HgN2Th2 [I4/mmm, no. 139]
functional: DFT-r2SCAN
bulk modulus K: 79 GPa

CaO5Si2 [Pbam, no. 55]
functional: DFT-r2SCAN
bulk modulus K: 207 GPa
experiment: CaO5Si2 (titanite structure, A2/a, C2/c): bulk modulus = 178.2 GPa (isothermal, high-pressure phase, K' fixed at 4, high-pressure X-ray diffraction)

Ca3AlAs3 [Pnma]
functional: DFT-r2SCAN
bulk modulus K: 50 GPa

LiGe2Te3 [Pnma]
functional: r²SCAN+rVV10
bulk modulus K: 28 GPa

CaIrO3 [Pnma, no. 62]
functional: DFT-r2SCAN
bulk modulus K: 194 GPa
experiment: bulk modulus = 198 GPa (single crystal, single-crystal compression to 8 GPa)

Au8Bi3Sr [R3m, no. 160]
functional: r²SCAN+rVV10
bulk modulus K: 104 GPa

MnB2O4 [P21/c]
functional: r²SCAN+U
bulk modulus K: 176 GPa

CuGa3Sr2 [P6/mmm, no. 191]
functional: DFT-r2SCAN
bulk modulus K: 48 GPa

Zr3InH2 [P4/mmm]
functional: DFT-r2SCAN
bulk modulus K: 112 GPa

Pt2Au [P-3m1]
functional: DFT-r2SCAN
bulk modulus K: 229 GPa

CoIn4 [Im-3m]
functional: r²SCAN+rVV10
bulk modulus K: 66 GPa

CdN3Ta2 [P63/mcm, no. 193]
functional: DFT-r2SCAN
bulk modulus K: 280 GPa